Compound & Symmetry & System & Method & Remark & Result & measured \\
\hline
trigonal Ba1 Ca1 Mg1 O8 Si2 Sr1 & P3m1 & -3% [0001] uniaxial strain & PBE & - & CBM effective mass 0.43 m0 & - \\
rhombohedral Au1 Ga1 Se1 Te1 & R3m & +0.5% (0001) biaxial strain & SevenNet-0 (machine-learned potential) & - & energy relative to the unstrained structure 0.380 meV atom⁻¹; mean in-plane stress (negative in compression) 0.429 GPa & - \\
hexagonal Mn1 Zn3 & P6$_{3}$/mmc & - & LDA & - & cell volume per atom 12 A^3/atom & Mn1 Zn3 (Pm-3m): volume 14.38 Å³/atom (diffraction) \\
orthorhombic Hf1 O6 Pb2 Ti1 & Pmm2 & (001) plane strained biaxially by -3%, remaining dimensions unchanged & optB88-vdW & doubtful & m$_{h}$* (harmonic average over directions) 0.460 m0 & - \\